Calculated properties

Formula	Space group	System	expt.	Functional	Remark	Result
Cs$_2$Au$_2$Sb	P-3m1	-	-	HSE06 with spin-orbit coupling	-	minimum direct gap minus fundamental gap from HSE06 with spin-orbit coupling 0.23 eV; HSE06 band gap reduction due to spin-orbit coupling 0.19 eV
LaTiAsH	P4/nmm	-	-	r²SCAN	-	volume per atom 18 Å³/atom
Mn$_7$O$_8$	I-4	-	-	r²SCAN+U	-	net magnetic moment μ 0.3 μB per atom
RbCuF4	Immm	-	-	r²SCAN	-	site magnetic moment (max.) 1.14 μ_B; saturation magnetic polarisation J$_s$ 0.00 T; FM stabilisation energy against the most favourable competing order -178 meV per magnetic atom
Cs$_4$Li$_2$In$_2$Pb$_7$	C2	-	-	r²SCAN	-	volume per atom 43 Å³/atom
TiTaGeC	P6$_3$mc	spin-restricted	-	r²SCAN	-	E$_{form}$ -0.7 eV per atom
Mn$_2$AlOsO$_6$	P2$_1$/c	-	-	r²SCAN+U	-	density 7.04 g/cm^3; signed distance to the hull of all other phases (positive above) 50 meV per atom
FeNi2Pt	P42/mmc	-	-	r²SCAN+rVV10	-	net magnetic moment μ 1.3 μB per atom
Mg$_2$FeH$_6$	Fm-3m	-	-	GGA-PBEsol	-	net magnetic moment μ 0.0 μB per atom
LiMn$_2$FeF$_8$	P-1	-	-	r²SCAN+U	-	volume per atom 11 Å³/atom
AcSbTe	Pnma	-	-	r²SCAN+rVV10	-	E$_{form}$ -1.5 eV per atom
ZnNi$_4$Mn$_7$F$_{24}$	P312	-	-	r²SCAN+U	-	net magnetic moment μ 0.8 μB per atom
SrSeO$_3$	P2$_1$3	-	SrSeO3 (P21/m): volume 15.29 Å³/atom (295 K, diffraction)	r²SCAN	-	volume per atom 17 Å³/atom
LiScCo2Ga2	Cmc21	-	-	GGA-PBEsol	the magnetic order is undecided	net magnetic moment μ 0.2 μB per atom
NaLi2AsO4	Pmn21	-	-	r²SCAN	-	density 3.21 g/cm^3; signed distance to the hull of all other phases (positive above) -9 meV per atom; cohesive energy of the solid 4.33 eV per atom
CaBe2As2	P-3m1	-	-	GGA-PBE	-	density 3.88 g/cm^3; signed distance to the hull of all other phases (positive above) -130 meV per atom; cohesive energy of the solid 3.68 eV per atom